{"compound": "Co2FeAl(331) slab", "space_group": "Fm-3m", "method": "r2SCAN meta-GGA", "electron work function [eV]": 4.49}
{"compound": "Cu2NiTeO6", "space_group": "I212121", "method": "r²SCAN+U+rVV10", "heat of formation [eV atom⁻¹]": -1.06}
{"compound": "Co2Ge", "space_group": "Pnma", "system": "compare: mixture", "method": "DFT (PBEsol)", "V_0 (PBEsol) [Å³ per atom]": 11.08, "PBEsol formation energy [eV atom⁻¹]": -0.207, "maximum local magnetic moment (PBEsol) [μB]": 0.51}
{"compound": "Cd4Te2SeS", "space_group": "I-4", "method": "r2SCAN meta-GGA", "heat of formation [eV atom⁻¹]": -0.66}
{"compound": "BiS", "space_group": "P-3m1", "method": "r²SCAN+rVV10", "total magnetic moment per atom [μB/atom]": 0.00}
{"compound": "Sc2Ti2O7", "space_group": "Fd-3m", "method": "HSE06 hybrid DFT", "theoretical E_g^dir [eV]": 4.00}
{"compound": "NaPtPb2", "space_group": "Cmcm", "method": "r2SCAN meta-GGA", "cell volume per atom [Å³ per atom]": 24.9}
{"compound": "SrY2Te4", "space_group": "P2/m", "method": "r2SCAN meta-GGA", "bulk modulus [GPa]": 33}
{"compound": "B3 AlAs", "measured": "volume 22.67 Å³/atom (diffraction)", "method": "a learned potential, at 300 K with vibrations, on a structure that the potential relaxed and DFT didn't", "finite-temperature volume V at 300 K (MLIP, vibrations included) [Å³ per atom]": 22.69}
{"compound": "Th2Cu2Sn", "space_group": "Cmmm", "method": "r²SCAN+rVV10", "heat of formation [eV atom⁻¹]": -0.40}
{"compound": "chalcopyrite AgInS2", "space_group": "I-42d", "method": "the RPA on a reaction (on r²SCAN's orbitals)", "reaction energy ΔE for decomposition releasing solid S in the random-phase approximation [eV per S atom]": 0.50}
{"compound": "GeMoO2", "space_group": "P2/c", "method": "r²SCAN+U", "heat of formation [eV atom⁻¹]": -1.35}